We ran r2SCAN+rVV10 on cubic Bi2MnSe4 (Fd-3m) and found that its maximum spin moment within an atomic sphere is 4.26 μ_B. When Bi2MnSe4 (C2/m) is measured, the ordered moment is 3.45 μB (single crystal, for Mn, 4.2 K, single-crystal neutron diffraction).

We ran DFT (r2SCAN) on V6AuAl5 (Immm) and found that its maximum spin moment within an atomic sphere is 1.80 μ_B.

We ran r2SCAN+U on hexagonal BaMnO3 (P63cm) and found that its maximum spin moment within an atomic sphere is 2.54 μ_B, its average spin splitting within 1 eV below the valence band maximum is 0.005 eV, its average spin splitting in the lowest 1 eV of unoccupied states is 0.005 eV and its energy of the lowest competing magnetic order relative to the lowest altermagnetic order is 0.1 meV per magnetic atom. When it is measured, the ordered moment is 1.31 μB (for Mn, at 1.7 K, by neutron diffraction, on a powder).

We ran DFT (r2SCAN) on orthorhombic TaVRhPt (Pmmm) and found that its maximum spin moment within an atomic sphere is 1.40 μ_B.

When NiP2TeO8 (P-1) is calculated with r2SCAN+U, the maximum spin moment within an atomic sphere is 1.68 μ_B.

We ran DFT (r2SCAN) on Cs2CrTe3O12 (R-3m) and found that its maximum spin moment within an atomic sphere is 1.65 μ_B.

When orthorhombic Mn2Cu2Al3 (Cmmm) is calculated with DFT (r2SCAN), the maximum spin moment within an atomic sphere is 3.24 μ_B.

We ran DFT (r2SCAN) on monoclinic Sc4Mg5Co2 (P2/m) and found that its maximum spin moment within an atomic sphere is 1.02 μ_B.

We ran DFT (r2SCAN) on tetragonal LaTi2Ga4 (I4/mmm) and found that its maximum spin moment within an atomic sphere is 0.97 μ_B.

When monoclinic BaSrInWO6 (C2/c) is calculated with r2SCAN+U, the maximum spin moment within an atomic sphere is 0.42 μ_B, the average spin splitting within 1 eV below the valence band maximum is 0.006 eV and the average spin splitting in the lowest 1 eV of unoccupied states is 0.013 eV.

We ran DFT (r2SCAN) on monoclinic Cs2Cu2F7 (C2/m) and found that its maximum spin moment within an atomic sphere is 0.37 μ_B.

When trigonal LiAgBaF6 (P312) is calculated with DFT (r2SCAN), the maximum spin moment within an atomic sphere is 0.96 μ_B.